DFT results

At the DFT (PBEsol) level, δ′-dititanium nitride ((001) plane strained biaxially by -1%) shows a volume of 12.2 Å³ per atom. Measurements on unstrained Ti2N (I41/amd) find a volume of 12.58 Å³/atom (diffraction).

According to PET-OMAD-S (machine-learned potential), Si$_4$CGe$_3$ (#38) has a volume of 18.0 Å³ per atom.

At the SCAN level, 4H-SiC (P63mc) (started as P63mc) shows a volume of 10.3 Å³ per atom. When SiC (R3m) is measured, the volume is 10.36 Å³/atom (diffraction).

At the SevenNet-0 (machine-learned potential) level, Cu$_2$ClBr (#166) shows a volume of 18.1 Å³ per atom.

At the PET-OMat-S (machine-learned potential) level, NiCoSi (#216) shows a volume of 12.8 Å³ per atom.

According to PET-OMAD-S (machine-learned potential), tungsten triselenide (WSe$_3$) (#221) has a volume of 29.1 Å³ per atom.

According to DFT (PBE), PbSi4C4Sn (Imm2) has a volume of 14.2 Å³ per atom.

According to MACE-MPA-0 (machine-learned potential), In2AlSb3 (P-3m1) has a volume of 27.1 Å³ per atom.

According to DFT (PBE), cobalt aluminide (CoAl) (#166) (C2/m site ordering) has a volume of 12.4 Å³ per atom.

At the AM05 level, famatinite Cu$_3$SbS$_4$ shows a volume of 19.1 Å³ per atom. In the lab, it shows a volume of 19.49 Å³/atom (diffraction).

At the SevenNet-l3i5 (machine-learned potential) level, W$_2$Ta (#69) (uniaxially strained by +1% along [100]) shows a volume of 16.8 Å³ per atom.

At the DFT (PBE) level, GaAlYLaO$_6$ (#146) ((0001) plane strained biaxially by -3%) shows a volume of 10.9 Å³ per atom.

At the MACE-MPA-0 (machine-learned potential) level, MoNbZrN$_3$ (#11) (remark: doubtful: it relaxed to a cell whose proportions differ from the given one's by over 8%) shows a volume of 11.2 Å³ per atom.

At the r2SCAN meta-GGA level, WC-type tantalum nitride shows a volume of 10.8 Å³ per atom. Experimentally, TaN (P-6m2) has a volume of 10.78 Å³/atom (diffraction).

At the EAM (force field) level, CoCu$_2$Ag (#187) shows a volume of 13.3 Å³ per atom.

At the DFT (PBEsol) level, wurtzite cadmium telluride shows a volume of 33.9 Å³ per atom. In the lab, CdTe (F-43m) shows a volume of 34.01 Å³/atom (diffraction).